Calculated properties

DFT-PBE gives scheelite-type IKO4 a unit-cell parameter a of 5.871 angstrom and a c lattice constant of 13.010 angstrom. As measured, it has a = 5.75, c = 12.63 Å (tetragonal). DFT-r2SCAN predicts that B3Ca4GdO10 (Cm) has a cohesive energy E_coh of 6.51 eV/atom. PBE+D3 predicts that ErSi (Cmcm) has a unit-cell parameter a of 4.184 angstrom, a cell parameter along the b axis of 10.324 angstrom and a c lattice constant of 3.762 angstrom. When ErSi (Cmcm) is measured, a = 4.19, b = 10.35, c = 3.78 Å (diffraction, on the paper's own axes). G0W0@r²SCAN predicts that CdSiP2 (I-42d) (on the r2SCAN structure) has a calculated band-gap energy of 2.12 eV. As measured, it has a band gap of 2.2 eV. B3LYP predicts that zincblende BP has a static relative permittivity of 8.2. Experimentally, it has a static permittivity of 11 (zincblende, 300 K). QSGW gives zincblende SeZn (F-43m) (on the r2SCAN structure) a calculated E_g^dir of 3.36 eV. As measured, it has a band gap of 2.58 eV (298 K). DFT (LDA) gives DyNiSb (F-43m) a unit-cell parameter a of 6.191 angstrom. Experiment gives DyNiSb (F-43m) a = 6.308 Å (diffraction). rVV10 predicts that rhodochrosite (CMnO3) (R-3c) (remark: in its own antiferromagnetic order) has a magnetization M of 0.00 Bohr magnetons per atom. r²SCAN+D3 gives scheelite F4LiY a maximum phonon frequency at Γ with the non-analytical term correction of 597 cm^-1. HSEsol predicts that B1 GdN has a magnetization M of 3.50 Bohr magnetons per atom. Experiment gives it a saturation moment per atom of 3.5 μB. MACE-MPA-0 (a learned potential that was trained on PBE), at its own relaxed structure and not DFT's gives half-Heusler NiSnZr (F-43m) a cell volume per atom of 19.3 Å³ per atom. Measurements on it find a volume of 18.91 Å³/atom (diffraction). optB88-vdW predicts that auricupride (AuCu3) has a cell volume per atom of 13.5 Å³ per atom. Measurements on AuCu3 (Pm-3m) find a volume of 13.08 Å³/atom (diffraction).